First-principles data

- RbNaH2O2 [Pm]: r2SCAN enthalpy of formation -1.36 eV atom⁻¹
- HfSi₃C₂Ge₂ [No. 8]: PBE (remark: doubtful: it includes the strain energy of another functional's geometry) enthalpy of formation 0.05 eV atom⁻¹
- CsRbCa2I6 [P4/mmm]: PBE (remark: doubtful: it includes the strain energy of another functional's geometry) enthalpy of formation -1.69 eV atom⁻¹
- WFe₂B₄ [No. 71]: PET-OMat-S (machine-learned potential) enthalpy of formation -0.34 eV atom⁻¹
- W₃MoGe₂Si₆ [No. 12]: SevenNet-l3i5 (machine-learned potential) enthalpy of formation -0.29 eV atom⁻¹
- MnAl [No. 221]: PET-OMat-S (machine-learned potential) (remark: not the ground state) enthalpy of formation -0.27 eV atom⁻¹ [expt.: MnAl (phase not stated): formation enthalpy = -43.4 kJ/mol]
- TiMoSe₂Te₂ [No. 156]: SevenNet-l3i5 (machine-learned potential) (remark: doubtful: it includes the strain energy of another functional's geometry) enthalpy of formation -0.65 eV atom⁻¹
- Ag₃IBr₂ [No. 164]: MACE-MPA-0 (machine-learned potential) enthalpy of formation -0.40 eV atom⁻¹
- TiW₂Si₂C₅ [No. 160]: MACE-MPA-0 (machine-learned potential) enthalpy of formation 0.05 eV atom⁻¹
- KLiSe₂ [No. 194]: MACE-MPA-0+D3(BJ) (machine-learned potential) enthalpy of formation -0.81 eV atom⁻¹
- In₃Ga₃Se₅Te [No. 8]: PBEsol+D3(BJ) (remark: doubtful: it includes the strain energy of another functional's geometry) enthalpy of formation -0.45 eV atom⁻¹
- Hg2Be3S4Se [R3m]: r2SCAN (remark: doubtful: it includes the strain energy of another functional's geometry) enthalpy of formation -0.62 eV atom⁻¹
- LiTiIr₂ [No. 225]: PBE (remark: doubtful: it includes the strain energy of another functional's geometry) enthalpy of formation -0.66 eV atom⁻¹
- Pb₂SnTiO₆ [No. 225]: SevenNet-0 (machine-learned potential) enthalpy of formation -1.87 eV atom⁻¹
- Pb₂HfNbO₆ [No. 123]: PBEsol enthalpy of formation -2.28 eV atom⁻¹
- Ba₂HfTiO₆ [No. 225]: PBE (remark: doubtful: it includes the strain energy of another functional's geometry) enthalpy of formation -3.31 eV atom⁻¹
- CoNi₂RhAl₄ [No. 42]: PBEsol enthalpy of formation -0.74 eV atom⁻¹
- NbSeS [No. 187]: PBE+D3(BJ) enthalpy of formation -1.01 eV atom⁻¹
- InAlGe [No. 194]: PBE (remark: doubtful: it relaxed to a cell whose proportions differ from the given one's by over 8%) enthalpy of formation 0.16 eV atom⁻¹
- MoVN₂ [No. 187]: LDA (remark: doubtful: it includes the strain energy of another functional's geometry) enthalpy of formation -1.03 eV atom⁻¹
- cubic spinel Ge₃N₄: LDA enthalpy of formation -0.31 eV atom⁻¹ [expt.: Ge3N4 (phase not stated): formation enthalpy = -15.1 kcal/mol (298 K)]
- BaCaLaAsO₆ [No. 216]: MACE-MPA-0 (machine-learned potential) enthalpy of formation -2.59 eV atom⁻¹
- GeSc₂SeTe₃ [No. 44]: PET-MAD-S 1.6 (machine-learned potential) enthalpy of formation -1.04 eV atom⁻¹
- WTi₃O₈ [No. 21]: LDA (remark: doubtful: it includes the strain energy of another functional's geometry) enthalpy of formation -3.09 eV atom⁻¹
- ZrSeTe, 2D form: PBE enthalpy of formation -1.12 eV atom⁻¹
- PbTiO₃ [No. 140]: TPSS (remark: doubtful: it includes the strain energy of another functional's geometry) enthalpy of formation -2.36 eV atom⁻¹ [expt.: PbTiO3 (P4mm): formation enthalpy = -1195 kJ/mol, or -2.4765 eV/atom (298 K)]
- PtSi [No. 216]: PBE enthalpy of formation -0.40 eV atom⁻¹ [expt.: PtSi (Pnma): formation enthalpy = -120 kJ/mol (298.15 K)]
- ScBiRu₂O₆ [No. 123]: r2SCAN (remark: doubtful: it includes the strain energy of another functional's geometry) enthalpy of formation -1.25 eV atom⁻¹
- Pd₂Se₃S [No. 7]: LDA (remark: doubtful: it includes the strain energy of another functional's geometry) enthalpy of formation -0.29 eV atom⁻¹
- Pb₂HfZrO₆ [No. 160]: PBEsol enthalpy of formation -2.57 eV atom⁻¹
- Mg₂Zn₃STe₄ [No. 8]: PBE enthalpy of formation -0.69 eV atom⁻¹
- InAl3 [P63/mmc]: PBE enthalpy of formation 0.16 eV atom⁻¹